Within r2SCAN+U, the gadolinium molybdenum oxide Gd<sub>4</sub>Mo<sub>4</sub>O<sub>11</sub> (Pbam, orthorhombic) is found to have a volume of 13.6 Å³/atom. When Gd4Mo4O11 (Pbam) is measured, the volume is 12.93 Å³/atom (293 K, diffraction).
the bismuth rhodium oxide BiRhO<sub>4</sub> (I4<sub>1</sub>md, tetragonal) was studied in r2SCAN, where its volume equals 12.3 Å³/atom.